Computed values

Hf2TaNb5 (I4/mmm, #139) / r2SCAN / volume per atom 19.1 Å^3/atom
CoF3 (C2/c, #15) / r2SCAN+U / Co–F nearest-neighbor distance 1.86 angstrom
MgVO3 (Pnma) / r2SCAN+U / volume per atom 9.5 Å^3/atom [experiment: MgVO3 (Cmmm): volume 13.88 Å³/atom (diffraction)]
Ta2NiSi2 (C2/m, #12) / r2SCAN (remark: metallic, and in good metals electrons carry most of the heat) / Pugh ratio (K/G) 1.91 / longitudinal speed of sound 5.89 km/s / transverse acoustic velocity 3.27 km/s / average sound speed v_avg 3.64 km/s / Debye temperature 450 K / minimum lattice thermal conductivity κ_min 1.2 W/mK
CaPbSe2 (P4/mmm, #123) / r2SCAN shifted to the HSE06 gap + spin-orbit coupling / n(0) 3.81 / high-frequency dielectric constant 14.5 / real refractive index (589 nm) 3.86 / static electronic birefringence 0.184 / refractive-index anisotropy at 589 nm 0.150 / direct optical absorption onset E_onset at 1 μm⁻¹ 0.44 eV
BaLa2YRu (P4/mmm, #123) / r2SCAN / number of electrons in occupied 4d states per Y atom 1.8 / barycentre of the filled part of the Y 4d band referenced to the Fermi energy -1.37 eV / number of electrons in occupied 4d states per Ru atom 7.5 / barycentre of the filled part of the Ru 4d band referenced to the Fermi energy -2.28 eV
CaRh6Si3As (P-6m2, #187) / r2SCAN / density of states at the Fermi level 0.33 per eV per atom
Ti5GaSn2 (I4/mcm, #140) / r2SCAN / net magnetic moment μ 0.00 Bohr magnetons per atom
Zr3Rh2PdZnIn2 (Amm2) / r2SCAN / imaginary dielectric function ε2 (interband only) at 3 eV 15 / imaginary dielectric function ε2 (interband only) at 5 eV 9.8
IO3 (P-1) / r2SCAN+rVV10 / elastic constant C44 24.1 GPa / elastic constant C55 14.9 GPa / elastic constant C66 19.6 GPa / elastic constant C14 0.5 GPa / elastic constant C15 -0.6 GPa / elastic constant C16 2.0 GPa
CsYbGaS3 (Cmcm) / r2SCAN+rVV10 / Ga–S nearest-neighbor distance 2.25 angstrom / Yb–S nearest-neighbor distance 2.75 angstrom / Cs–S nearest-neighbor distance 3.53 angstrom
Mg6AuIn (P-6m2) / r2SCAN / reflectance at 450 nm 79 % / reflectance at 550 nm 77 % / reflectance at 633 nm 78 % / reflectance at 650 nm 79 %